Simulation summary

1. trisodium orthovanadate (Na₃VO₄) [#218]: PBE formation energy -2.11 eV per atom; vs measured: Na3VO4 (phase not stated): formation enthalpy -1757 kJ/mol
2. ZrCrGe [P4/nmm]: r2SCAN formation energy -0.62 eV per atom
3. TiRh6B3 [P63mc]: PBEsol formation energy -0.49 eV per atom
4. Ba₃Cd₂Sb₂Te₂ [#166]: r²SCAN+rVV10 formation energy -1.31 eV per atom
5. protactinium platinum silicide PaPtSi [#187]: r2SCAN formation energy -1.05 eV per atom
6. K₃BCl₆ [#12]: r²SCAN+rVV10 formation energy -1.82 eV per atom
7. potassium manganese iron fluoride K₂MnFeF₆ [#71]: r²SCAN+U formation energy -2.91 eV per atom
8. barium bismuth iridium oxide Ba₂BiIrO₆ [#148]: r2SCAN formation energy -1.90 eV per atom
9. lanthanum nickel arsenide LaNiAs [#109], no spin: PBE formation energy -1.07 eV per atom
10. SrMg5Bi4 [P-3m1]: r²SCAN+rVV10 formation energy -0.53 eV per atom
11. Y-Ag compound YAg₂ [#191]: r2SCAN formation energy -0.26 eV per atom; vs measured: YAg2 (I4/mmm): formation enthalpy -79.8 kJ/mol (high-temperature direct synthesis calorimetry)
12. potassium europium oxide KEuO₂ [#122]: PBE formation energy -2.17 eV per atom